DFT results

We ran LDA on O4SiTi in No. 51 (remark: doubtful: it includes the strain energy of another functional's geometry) and found that its E_form is -3.15 eV/atom.

When GaGeSb3Te7 in No. 156 is calculated with rev-vdW-DF2, the mean atomic volume is 30.4 A^3/atom.

We ran LDA on As2Ba in No. 191 (lattice parameters set to BaSi2 values) (remark: doubtful) and found that its avg. Fermi velocity vF is 7.313 10⁵ m/s.

We ran PBEsol on CuMg4P3 in No. 187 (under an applied pressure of 1 GPa) and found that its unit-cell parameter a is 4.465 Å, its cell length c is 8.405 Å, its density is 2.902 g cm⁻³, its average nearest-neighbour interatomic distance is 2.518 Å and its d_avg (Mg site to first-shell neighbours) is 2.760 Å.

When ZrSi2-type HfSi2 is calculated with SCAN, the density of states within about 0.2 eV of the Fermi energy is 0.211 states/eV per atom.

When BiCuSeO in P4/nmm (at 16 GPa) is calculated with PBE (remark: without LO-TO splitting), the top zone-centre optical mode is 462 cm^-1.

We ran r2SCAN on W3Mo5N8 in Pm and found that its unit-cell parameter a is 4.930 Å, its length of lattice vector b is 2.839 Å, its cell length c is 11.46 Å, its density is 11.83 g cm⁻³, its average nearest-neighbour interatomic distance is 2.153 Å and its β angle of the conventional unit cell is 90.00 deg.

When Ga8TeSe7 in P3m1 (-1.6% biaxial strain in the (0001) plane) is calculated with PET-OMat-S+D3(BJ) (machine-learned potential), the mean atomic volume is 24.6 A^3/atom.

We ran r2SCAN on HfO6RuSr2 in No. 12 ((001) plane strained biaxially by +2%) and found that its density of states within about 0.2 eV of the Fermi energy is 0.207 states/eV per atom, its spin polarization P close to the Fermi level is -100 % and its maximum spin magnetic moment on a single atom is 1.481 μB.

When orthorhombic SeSn in No. 62 (-2.4% (100) biaxial strain, out-of-plane dimension fixed) is calculated with LDA, the lowest Γ-point phonon frequency excluding acoustic modes (imaginary reported as negative) is 32.21 cm^-1.

We ran PBE on C2GePb3 in No. 119 and found that its E_form is 1.14 eV/atom.

When monoclinic LaO4Ta in No. 14 (uniaxial strain ∥ [100]: +1.5%) is calculated with PBEsol, the mean atomic volume is 13.6 A^3/atom. When unstrained LaO4Ta (P21/c) is measured, the volume is 13.63 Å³/atom (diffraction).

We ran RPBE on ordered Sn0.25Si0.25Ge0.5 in No. 115 ((001) plane strained biaxially by -1%) and found that its mean atomic volume is 26.2 A^3/atom.

We ran PET-OMat-S (machine-learned potential) on ScInN2 in R-3m and found that its mean atomic volume is 12.3 A^3/atom.

When Heusler Co2MnGa in Fm-3m is calculated with PBEsol, the density of states within about 0.2 eV of the Fermi energy is 0.544 states/eV per atom, the avg. Fermi velocity vF is 1.933 10⁵ m/s, the spin polarization P close to the Fermi level is 76.37 %, the arithmetic mean of the Voigt and Reuss shear moduli is 95.56 GPa, the Young's modulus E in the Hill approximation is 250.4 GPa and the C11 is 277.4 GPa.

We ran LDA on Co4Ge7Si in C2 (-0.75% uniaxial strain along [100]) and found that its density of states within about 0.4 eV of the Fermi energy is 0.433 states/eV per atom.

When rock salt AgF in No. 225 is calculated with MS2, the avg. Fermi velocity vF is 2.081 10⁵ m/s.

We ran PBEsol on Cu3N in Pm-3m (-3.6% uniaxial strain along [001]) and found that its calculated energy band gap is 0.00 eV. Experiment gives unstrained Cu3N (anti-ReO3, Pm-3m) an optical gap of 1.92 eV (UV-vis absorption).

We ran PBEsol on Ga3Y in No. 221 (remark: doubtful) and found that its avg. Fermi velocity vF is 7.698 10⁵ m/s.

We ran PBEsol on AgNO3 in R3m and found that its C11 is 81.45 GPa, its C12 is 68.28 GPa, its C13 is 19.84 GPa, its C33 is 44.43 GPa and its C44 is 1.04 GPa.

We ran PBEsol on ordered InGa0.5Al0.5Se3 in No. 187 (remark: doubtful) and found that its arithmetic mean of the Voigt and Reuss shear moduli is 19.71 GPa, its Young's modulus E in the Hill approximation is 53.69 GPa, its C11 is 86.66 GPa, its C12 is 69.05 GPa, its C13 is 37.33 GPa and its C33 is 122.3 GPa.

We ran SevenNet-l3i5 (machine-learned potential) on Cr6PSb5 in No. 155 (remark: without LO-TO splitting) and found that its top zone-centre optical mode is 283 cm^-1.

When ilmenite-type MnNiO3 ((0001) plane strained biaxially by +0.8%) is calculated with PBEsol+U, the magnetization M is 0.20 μB/atom. In experiments on unstrained MnNiO3 (R-3), the saturation moment per atom is 0.088 μB (298 K, room temperature, not ground state).

We ran PBEsol+U on Ba3CdP2O in P4/mmm and found that its directionally averaged hole effective mass (harmonic mean) is 0.294 mₑ.

When Al8Mn4Zr in No. 139 (under an applied pressure of 6 GPa) is calculated with PET-OMat-S (machine-learned potential), the mean atomic volume is 13.7 A^3/atom.

When ordered AgTa0.5Nb0.5O3 in No. 146 (under an applied pressure of 6 GPa) is calculated with PBEsol, the directionally averaged hole effective mass (harmonic mean) is 1.693 mₑ.

We ran SevenNet-0 (machine-learned potential) on Cd2Mg2O7Zn3 in No. 160 and found that its mean atomic volume is 13.6 A^3/atom.

When HfRhSi in No. 189 is calculated with PBEsol, the calculated energy band gap is 0.00 eV.

We ran PET-MAD-S 1.6 (machine-learned potential) on ordered AgAl0.5Ga0.5Te2 in No. 82 and found that its mean atomic volume is 30.7 A^3/atom.

When B20 RuSi is calculated with PBE, the unit-cell parameter a is 4.736 Å, the density is 8.077 g cm⁻³ and the average nearest-neighbour interatomic distance is 2.392 Å. In experiments on RuSi (P213), a = 4.73 Å (FeSi type (B20)) and the density is 8.25 g/cm³ (FeSi type).

When CoFe6Mn in No. 123 (P4/mmm ordering, 100% unlike pairs) is calculated with PBEsol, the calculated energy band gap is 0.00 eV.

When Ca2O6SnTi in No. 123 (under an applied pressure of 12 GPa) is calculated with r2SCAN, the ΔV/V0 is -5.636 %.